First-principles data

ordered Zr0.5Ti0.5O2 in No. 115, P = 3 GPa | PET-MAD-S 1.6 (machine-learned potential) | cell volume per atom 10 Å3/atom
ordered Ge0.75Sn0.25 in No. 65 | MACE-MPA-0 (machine-learned potential) | cell volume per atom 22 Å3/atom
MgCd2Zn3O6 in P3m1, +1% biaxial strain in the (0001) plane | LDA (remark: doubtful: the gap is so narrow that the bands may be inverted) | average electron effective mass 0.11 m₀
rocksalt tin monophosphide | PBEsol | density of electronic states g(E) within roughly 0.2 eV on either side of the Fermi level 0.306 states/eV per atom | mean Fermi velocity ⟨v_F⟩ 14.39 10⁵ m/s
cubic cesium lead fluoride in No. 221 | GLLB-SC | calculated smallest valence-to-conduction band gap at the same k-point 5.539 eV
silica in No. 33, under uniaxial strain of +3% in the [001] direction | PBE | hole effective mass (harmonic mean over directions) 2.232 m₀ | energy relative to the unstrained structure 2.476 meV atom⁻¹ | σ (uniaxial, tension positive) 1.986 GPa
ordered Hf0.5Ti0.5O2 in No. 4, under uniaxial strain of -0.5% in the [100] direction | PBE | cell volume per atom 11 Å3/atom
InAlAsBi in Pmm2, -2% biaxial strain in the (100) plane | PBEsol | energy relative to the unstrained structure 7.288 meV atom⁻¹ | ⟨σ_∥⟩ (tension positive) -1.917 GPa
Sc2GaAlO6 in R3 | LDA | average electron effective mass 0.75 m₀
Ga3As2Sb in P3m1 | PBEsol | cell volume per atom 25 Å3/atom
ordered NaMg0.5Zn0.5 in No. 194 | PBEsol | density of electronic states g(E) within roughly 0.2 eV on either side of the Fermi level 0.492 states/eV per atom
Cd3Al2Ge3C2 in No. 187, P = 3 GPa | r²SCAN | cell volume per atom 18 Å3/atom
β-K2SO4-type barium orthosilicate, P = 6 GPa | PET-OMAD-S (machine-learned potential) | cell volume per atom 15 Å3/atom; vs measured: Ba2SiO4 (Pnma) at ambient pressure: volume = 15.84 Å³/atom (diffraction)
Fe5B2P in No. 140, under biaxial strain of +3% in the (001) plane | PET-OMat-S (machine-learned potential) | cell volume per atom 10 Å3/atom; vs measured: unstrained Fe5B2P (I4/mcm): volume = 9.70 Å³/atom (diffraction)
copper stannate in No. 29 | MACE-MPA-0 (machine-learned potential) | lowest Γ-point phonon frequency excluding acoustic modes (imaginary reported as negative) 81.15 1/cm
HfSnTe4 in Imma | PBEsol | density of electronic states g(E) within roughly 0.4 eV on either side of the Fermi level 0.503 states/eV per atom
YScInN3 in No. 156 | HSE06 | calculated smallest valence-to-conduction band gap at the same k-point 3.200 eV
PdNiSi2 in No. 99, P = 4.5 GPa | r²SCAN | density of electronic states g(E) within roughly 0.2 eV on either side of the Fermi level 0.257 states/eV per atom | mean Fermi velocity ⟨v_F⟩ 6.693 10⁵ m/s
L12 AuAg3 in Pm-3m | CHGNet 0.3.0 (machine-learned potential) | speed of sound (longitudinal, polycrystalline) 2.998 km s⁻¹ | transverse acoustic velocity v_T in polycrystalline form 1.206 km s⁻¹ | θ_D from the mean sound velocity 155.2 K
ordered SrBr1.5I0.5 in No. 187, under biaxial strain of +1.5% in the (10-10) plane | LDA | average electron effective mass 0.40 m₀
TaSi4C2Ge3 in No. 160 | rev-vdW-DF2 | formation energy from the elements 0.3 eV/atom
ordered ZnS0.5Se0.5 in No. 115 | PBE+D3 | calculated bandgap 1.6 eV
ScInO3 in No. 12 | PBEsol | hole effective mass (harmonic mean over directions) 2.711 m₀
copper(I) selenide in No. 63, constrained to the Cu2S lattice | r²SCAN | calculated bandgap 0.0 eV; vs measured: unstrained Cu2Se (α, Fm-3m): band gap = 1.25 eV